DFT results

r²SCAN gives MoO₆Zn₃ (R3) (-1% biaxial strain parallel to (0001)) a static relative permittivity of 26.
PBEsol predicts that BaS₄Sr₃ (P4/mmm) has a conduction-band effective mass of 0.41 m_0.
PBEsol predicts that Al₆As₇Ga (I-4m2) has an incompressibility of 72 GPa.
LDA predicts that wurtzite BP (+2.25% equibiaxial strain in (11-20), other strain components zero) has a wavenumber of the lowest-lying optical phonon at the Brillouin zone centre (negative if imaginary) of 216.7 cm^-1.
r2SCAN+D3(BJ)-ATM predicts that KNa₂OPS₃ (Cm) (at 1.5 gigapascals) has an average electronic part of the relative permittivity of 3.312 and a directionally averaged long-wavelength refractive index of 1.820.
PBEsol gives SSeSi (I2₁2₁2₁) a wavenumber of the lowest-lying optical phonon at the Brillouin zone centre (negative if imaginary) of 66.02 cm^-1, a Tr(κL)/3 at 300 K of 5.674 W/(m·K) and a directionally averaged lattice thermal conductivity at 300 K without isotope scattering of 5.853 W/(m·K).
r²SCAN gives CGe₆Si (R3m) a cell parameter a of 3.821 Å, a c of 37.41 Å, a D_calc of 5.011 g/cc, a mean NN distance of 2.246 Å, a shortest Si–neighbor distance in the first coordination shell of 1.889 Å and a largest Si–ligand distance in the first coordination shell of 1.889 Å.
PET-MAD-S 1.6 (machine-learned potential) predicts that Al₇As₃P₂Sb₂ (R3m) (+1.5% biaxial strain parallel to (10-10)) has a total energy per atom referenced to zero strain of 4.294 meV/atom and an average in-plane stress (σxx + σyy)/2 (tensile > 0) of 1.903 GPa.
r²SCAN gives Cl₂LiO₄Sb₃ (Amm2) (+2% biaxial strain parallel to (100)) a total energy per atom referenced to zero strain of 5.485 meV/atom and an average in-plane stress (σxx + σyy)/2 (tensile > 0) of 2.508 GPa.
OFR2 gives TaW4N5 (Amm2) an enthalpy of formation of -0.5 eV/atom.
r²SCAN gives TiPtCu4 (F-43m) a wavenumber of the lowest-lying optical phonon at the Brillouin zone centre (negative if imaginary) of 80.39 cm^-1.
LDA gives GeSi₃ (Pmmn) a calculated energy band gap of 0.4 eV.
PBEsol predicts that CaYZn (I4mm) (remark: without LO-TO splitting) has a highest Γ-point phonon frequency of 166 cm^-1.
HSE06+D3(BJ) gives Al₄S₃Se₃ (Cm) an enthalpy of formation of -1.1 eV/atom.
MACE-MPA-0 (machine-learned potential) gives MgYIn2O (P4/mmm) a highest Gamma-point phonon wavenumber of the calculated cell of 580.5 cm^-1.
DD-r2SCANH gives Li₂S₂Sr (P-3m1) a calculated minimum direct energy gap of 5.711 eV.
LDA gives CaSnO3 (C2/m) a calculated energy band gap of 2.2 eV. In experiments on CaSnO3 (Pnma), the band gap is 4.6 eV (powder, diffuse reflectance).
vdW-DF3-opt1 predicts that HgMgTe₂ (P-4m2) (+1% equibiaxial strain in (001), other strain components zero) has a wavenumber of the lowest-lying optical phonon at the Brillouin zone centre (negative if imaginary) of 29.11 cm^-1.
optB88-vdW gives O₅RbSr₂Ta (Immm) a volume per atom of 16 Å3/atom.
HSE06 gives diamond (C) (shear strain of +2.25% between the [001] and [110] directions) a calculated minimum direct energy gap of 6.656 eV, a total energy per atom referenced to zero strain of 5.355 meV/atom and a σ_shear of 13.69 GPa. Experimentally, C (Fd-3m) has a smallest direct gap of 7.06 eV (extrapolated to 0 K, by spectroscopic ellipsometry, on type IIa diamond, or 7.14 eV by another analysis of the spectra).
HSEsol predicts that CsRbS₂ (Imm2) has a calculated minimum direct energy gap of 2.935 eV.
HSE06 predicts that NbO (P4/nmm) (constrained to the VO lattice) has a calculated energy band gap of 0.0 eV. Measurements on unstrained NbO (Pm-3m) find a band gap of 0 eV (a metal, no gap).
LDA predicts that BaO₆SnW (P312) (remark: doubtful: it includes the strain energy of another functional's geometry) has an enthalpy of formation of -2.6 eV/atom.
WC gives Hf₂MnRu (Fm-3m) (constrained to the Ta₂MnRu lattice) a mean density of states in a window of roughly ±0.2 eV centred on EF of 0.847 states/eV per atom, an average electron speed at the Fermi level of 3.881 10⁵ m/s and a largest single-site spin moment (m_max) of 0.000 μ_B.
vdW-DF3-opt1 gives TaS2 (R-3m) a volume per atom of 19 Å3/atom. Measurements on TaS2 (Fmm2) find a volume of 35.06 Å³/atom (diffraction).
r²SCAN gives TaW (Pmm2) a volume per atom of 17 Å3/atom.
PBEsol predicts that Hf2Ga (I4/mmm) has an elastic stiffness coefficient c13 of 112.3 GPa, an elastic stiffness coefficient c33 of 142.2 GPa, an elastic stiffness coefficient c44 of 107.2 GPa, an intraband plasma frequency ωp (isotropic average) of 4.319 eV, an intraband plasma energy for polarisation parallel to the basal plane of 4.922 eV and an ωp ∥ c of 2.741 eV.
PET-OMAD-S+D3(BJ) (machine-learned potential) predicts that AgCsMgS₂ (Cmme) has a wavenumber of the lowest-lying optical phonon at the Brillouin zone centre (negative if imaginary) of 28.49 cm^-1.
MACE-MPA-0 (machine-learned potential) gives OPb (Imm2) (-0.8% biaxial strain parallel to (001)) a volume per atom of 22 Å3/atom. Experiment gives unstrained OPb (P4/nmm) a volume of 19.84 Å³/atom (diffraction).
SevenNet-0 (machine-learned potential) gives Ca₂MgS₃ (P-3m1) a wavenumber of the lowest-lying optical phonon at the Brillouin zone centre (negative if imaginary) of 104.7 cm^-1.
PBEsol predicts that MgPd₂Pt (P4/mmm) has a ρ0λ within the basal plane of 7.224 10⁻¹⁶ Ω m², a c-axis resistivity scaling figure of merit (ρ0λ) of 6.029 10⁻¹⁶ Ω m², a Poisson's ratio (Hill) of 0.342, an isotropic aggregate VP of 4.557 km s⁻¹, a shear sound speed (polycrystalline) of 2.231 km s⁻¹ and a Debye characteristic temperature from elastic data of 303.1 K.
PBEsol gives InO₃Y (Pnma) (+3% biaxial strain parallel to (001)) a total energy per atom referenced to zero strain of 17.52 meV/atom and an average in-plane stress (σxx + σyy)/2 (tensile > 0) of 7.023 GPa.